First-principles data

Cd₃Sn₃SSe₅ in P3m1 by DFT (PBE) => mean atomic volume 32.9 Å3/atom
α-Si₃N₄ by PET-MAD-S 1.6 (machine-learned potential) => mean atomic volume 10.4 Å3/atom; vs experimental value: volume = 10.49 Å³/atom (diffraction)
BC8 Sn by GFN1-xTB (tight binding) => mean atomic volume 30.0 Å3/atom; vs experimental value: Sn (I41/amd): volume = 27.06 Å³/atom (298 K, diffraction)
PbCd4S4Se in I-4m2, -3% biaxial strain in the (100) plane by SevenNet-l3i5+D3(BJ) (machine-learned potential) => mean atomic volume 27.1 Å3/atom
zinc lanthanum tantalum nitride (Zn₂LaTaN₄) in I4̄m2 by PET-OMat-S (machine-learned potential) => mean atomic volume 13.5 Å3/atom
manganese aluminum carbide (Mn₃AlC) in Pm3̄m by DFT (PBE) => mean atomic volume 11.0 Å3/atom
Fe-Co-Cu compound Fe₂Co₃Cu₃ in P4mm by PET-OMat-S (machine-learned potential) => mean atomic volume 11.4 Å3/atom
silver palladium manganese arsenide (AgPdMn₂As₂) in P4̄m2 by SevenNet-l3i5 (machine-learned potential) (remark: not the ground state) => mean atomic volume 16.6 Å3/atom
1T-CrS₂ by rev-vdW-DF2 => mean atomic volume 16.8 Å3/atom
indium gallium aluminum nitride (InGaAl₂N₄) in Cm by SevenNet-0 (machine-learned potential) => mean atomic volume 12.2 Å3/atom
strontium hafnium titanium oxide (Sr₂HfTiO₆) in P4/mmm, pressurized to 6 GPa by MACE-MPA-0 (machine-learned potential) => mean atomic volume 12.8 Å3/atom
epsilon-CoSi by PET-MAD-S 1.6 (machine-learned potential) => mean atomic volume 10.5 Å3/atom
gallium nitride (GaN) in Fmm2, pressurized to 1.5 GPa by rVV10 => mean atomic volume 13.6 Å3/atom; vs experimental value: GaN (P63mc) at ambient pressure: volume = 11.52 Å³/atom (diffraction)
yttrium aluminum oxide (YAlO₃) in R3̄c, pressurized to 2.5 GPa by r²SCAN+rVV10 => mean atomic volume 9.9 Å3/atom; vs experimental value: YAlO3 (P63/mmc) at ambient pressure: volume = 12.34 Å³/atom (diffraction)
indium gallium phosphide (InGa₅P₆) in P3m1 by PET-OMat-S (machine-learned potential) => mean atomic volume 21.8 Å3/atom
GaBP₂ in P6̄m2 by rVV10 => mean atomic volume 21.1 Å3/atom
Ge5S2Se3 in C2/m, at 0.5 GPa by MACE-MPA-0 (machine-learned potential) => mean atomic volume 21.6 Å3/atom
rock-salt SrO, ε_[001] = -1%, uniaxial by SCAN => mean atomic volume 17.1 Å3/atom; vs experimental value: unstrained SrO (Fm-3m): volume = 17.19 Å³/atom (298 K, diffraction)
Ge₃C in P6₃mc, +0.75% biaxial strain parallel to (0001) by GFN1-xTB (tight binding) => mean atomic volume 18.8 Å3/atom
rubidium zinc cobalt chloride (Rb₂ZnCoCl₆) in P3̄m1 by SevenNet-l3i5 (machine-learned potential) => mean atomic volume 26.6 Å3/atom
Sb₂POF in P4/nmm by DFT (PBEsol) => mean atomic volume 17.0 Å3/atom
ordered Ga₀.₅Al₀.₅P in R3m, ε_[11̄00] = -1.5%, uniaxial by DFT (PBE) => mean atomic volume 20.7 Å3/atom
Pt₂S₂SeTe in Cm, ε_[100] = -1%, uniaxial by DFT-LDA => mean atomic volume 19.0 Å3/atom
Ba2PbTiO6 in Pmm2, -2.4% uniaxial strain along [100] by DFT (PBEsol) => mean atomic volume 14.2 Å3/atom